Simulation summary

We ran r2SCAN on Sr2MgZnP2F2 in P21/m (2 + 2 superlattice) and found that its formation energy from the elements is -2.21 eV atom⁻¹.

We ran RPA@r2SCAN on AgCuIn2 in P-6m2 and found that its formation energy from the elements is 0.07 eV atom⁻¹.

We ran r2SCAN on Mo3NbTi2 in C2/m, no. 12 and found that its formation energy from the elements is -0.07 eV atom⁻¹.

We ran PBEsol+D3 on Br6GeLiNaPb in R3, no. 146 (remark: doubtful: it includes the strain energy of another functional's geometry) and found that its formation energy from the elements is -1.33 eV atom⁻¹.

When GaLiRhZn in P-1, no. 2 (superlattice with 2/2 periodicity) is calculated with PBEsol, the formation energy from the elements is -0.42 eV atom⁻¹.

When Co2MgNi2Zr in P-4m2, no. 115 (superlattice with 2/2 periodicity) is calculated with rVV10, the formation energy from the elements is -0.32 eV atom⁻¹.

When 3R-cuprous aluminate is calculated with MACE-MPA-0 (machine-learned potential), the formation energy from the elements is -2.21 eV atom⁻¹.

When GeS2 in I-42d is calculated with r2SCAN, the formation energy from the elements is -0.41 eV atom⁻¹. When GeS2 (P21/c) is measured, the formation enthalpy is -125 kJ/mol, or -0.431 eV per atom (at 298 K, by fluorine bomb calorimetry).

We ran PBEsol on Sc4CoZnAlGa in R3m (1 + 1 superlattice) and found that its formation energy from the elements is -0.46 eV atom⁻¹.

When AuWZr2 in P4/mmm, no. 123 is calculated with vdW-DF3-opt1 (remark: doubtful: it includes the strain energy of another functional's geometry), the formation energy from the elements is -0.29 eV atom⁻¹.

When NiS3Sr in P63/mmc, no. 194 is calculated with LDA (remark: doubtful: it includes the strain energy of another functional's geometry), the formation energy from the elements is -0.99 eV atom⁻¹.

We ran SOGGA11 on Co3GaZr4 in P4/mmm, no. 123 and found that its formation energy from the elements is -0.37 eV atom⁻¹.

We ran r2SCAN+D3(BJ) on Re2S2SeTe in P3m1, no. 156 and found that its formation energy from the elements is -0.18 eV atom⁻¹.

When In3AsSb2 in F222 is calculated with HSE06, the formation energy from the elements is 0.00 eV atom⁻¹.

We ran TPSS on CdHgOTe in I212121, no. 24 (superlattice with 1/1 periodicity) (remark: doubtful: it includes the strain energy of another functional's geometry) and found that its formation energy from the elements is -0.36 eV atom⁻¹.

When NbFeNi2 in P4/mmm is calculated with SCAN (remark: doubtful: it includes the strain energy of another functional's geometry), the formation energy from the elements is -0.12 eV atom⁻¹.

When CoGe4Ir2Pd in Pm, no. 6 is calculated with PBEsol, the formation energy from the elements is -0.40 eV atom⁻¹.

We ran LDA on Ga2Pt4VZr in P-3m1, no. 164 (superlattice with 2/2 periodicity) and found that its formation energy from the elements is -0.74 eV atom⁻¹.

We ran SevenNet-0 (machine-learned potential) on Co2Si3V in R3m, no. 160 and found that its formation energy from the elements is -0.45 eV atom⁻¹.

We ran PBEsol on MnPd2Ge in Cmcm and found that its formation energy from the elements is -0.32 eV atom⁻¹.

When BaMgPb in Pnma is calculated with r2SCAN, the formation energy from the elements is -0.62 eV atom⁻¹.

We ran MS0 on MoNbW6 in Pmmm, no. 47 (superlattice with 1/1 periodicity) (remark: doubtful: it includes the strain energy of another functional's geometry) and found that its formation energy from the elements is -0.04 eV atom⁻¹.

We ran LDA on Ca2Sn4Se3S3 in P2/m (1 + 1 superlattice) and found that its formation energy from the elements is -1.02 eV atom⁻¹.

We ran LDA on CdZn2Sb2 in P-3m1 (remark: doubtful: it includes the strain energy of another functional's geometry) and found that its formation energy from the elements is 0.07 eV atom⁻¹.